Task: estimate the BEEF-vdW result for monoclinic GeSi₅ (space group P2/c, No. 13) (ε_biax = +2% in the (001) plane).
Answer: V/N 21.4 Å³ per atom

Task: estimate the r²SCAN result for monoclinic Mn₃Cu₂IrSi₆ (space group C2/m, No. 12).
Answer: V/N 11.5 Å³ per atom

Q: What does MACE-MPA-0 (machine-learned potential) give for chalcopyrite lithium gallium selenide?
A: The V/N is 24.2 Å³ per atom.
Experimentally, LiGaSe2 (Pna21) has a volume of 22.98 Å³/atom (diffraction).

Q: What does MACE-MPA-0+D3(BJ) (machine-learned potential) give for monoclinic Hf₂ZrS₃Se₃ (space group Cm, No. 8)?
A: The V/N is 22.8 Å³ per atom.

Task: estimate the PET-OMat-S (machine-learned potential) result for orthorhombic VSi₂C₃ (space group Cmc2₁, No. 36).
Answer: V/N 10.9 Å³ per atom

Q: What does rev-vdW-DF2 give for cubic NCl (space group Fm3̄m, No. 225)?
A: The V/N is 12.5 Å³ per atom.

Q: What does r2SCAN-L give for trigonal BaSrRh₂O₆ (space group P3m1, No. 156) (ε_biax = +3.6% in the (0001) plane)?
A: The V/N is 15.1 Å³ per atom.

Task: estimate the rVV10 result for C10H7Sb3 (space group P-1).
Answer: V/N 15.0 Å³ per atom

Task: estimate the PET-OMat-S (machine-learned potential) result for tetragonal Ti₂FeIr₂CuGa₂ (space group P4̄m2, No. 115) (P4̄m2 configuration, 67% heteroatomic pairs).
Answer: V/N 14.0 Å³ per atom

Q: What does r²SCAN give for Zn6STe5 (space group P3m1)?
A: The V/N is 27.0 Å³ per atom.

Q: What does MACE-MPA-0 (machine-learned potential) give for tetragonal TaNb₉ (space group P4/mmm, No. 123) (ε_biax = -1% in the (001) plane)?
A: The V/N is 18.1 Å³ per atom.

Q: What does GFN1-xTB (tight binding) give for orthorhombic V₃MoC₄ (space group Imma, No. 74)?
A: The V/N is 9.0 Å³ per atom.

Task: estimate the GGA-PBEsol result for orthorhombic Fe₂CoNi₄ (space group Imm2, No. 44).
Answer: V/N 10.6 Å³ per atom

Q: What does SevenNet-l3i5 (machine-learned potential) give for hexagonal MoPd₅ (space group P6̄2m, No. 189)?
A: The V/N is 15.2 Å³ per atom.

Q: What does GGA-PBEsol give for TaWAl6 (space group C2/m)?
A: The V/N is 15.3 Å³ per atom.

Task: estimate the r²SCAN result for monoclinic Cd₅HgS₃TeSe₂ (space group Cm, No. 8).
Answer: V/N 28.2 Å³ per atom

Task: estimate the CHGNet 0.3.0 (machine-learned potential) result for anti-CdI2-type Ti2O (space group P-3m1).
Answer: V/N 12.5 Å³ per atom

Task: estimate the HSE06+D3 result for tetragonal germanium tetrabromide (space group I4̄2m, No. 121) (under 6 GPa pressure).
Answer: V/N 26.0 Å³ per atom
Experiment gives GeBr4 (P21/c) at ambient pressure a volume of 34.68 Å³/atom (93 K, diffraction).

Task: estimate the r²SCAN result for rhombohedral Mg₂LaTaO₆ (space group R3̄, No. 148) (under 5 GPa pressure).
Answer: V/N 12.5 Å³ per atom

Q: What does LDA give for pyrite-type lead dioxide (+4.5% [001] uniaxial strain)?
A: The V/N is 13.2 Å³ per atom.
Measurements on unstrained PbO2 (P42/mnm) find a volume of 13.87 Å³/atom (diffraction).

Task: estimate the PET-OMat-S+D3(BJ) (machine-learned potential) result for CaPdCl6 (space group R-3m).
Answer: V/N 28.2 Å³ per atom

Q: What does r²SCAN give for tetragonal BaCu₂GeS₄ (space group I4̄2m, No. 121)?
A: The V/N is 21.4 Å³ per atom.
Experimentally, BaCu2GeS4 (P31) has a volume of 21.65 Å³/atom (diffraction).

Task: estimate the r2SCAN+rVV10 result for rhombohedral Pt₂NiRu₃ (space group R3m, No. 160).
Answer: V/N 16.1 Å³ per atom

Task: estimate the PET-MAD-S 1.6 (machine-learned potential) result for K2CdPb (space group Cmcm).
Answer: V/N 39.6 Å³ per atom
Experiment gives K2CdPb (Ama2) a volume of 38.04 Å³/atom (diffraction).